Computed values

We ran HSEsol on AuLaSb2 in P4/nmm, No. 129 and found that its a-axis length is 4.383 Å and its lattice parameter c is 10.553 Å. In experiments on it, a = 4.434, c = 10.472 Å (tetragonal ZrCuSi2 type, powder XRD).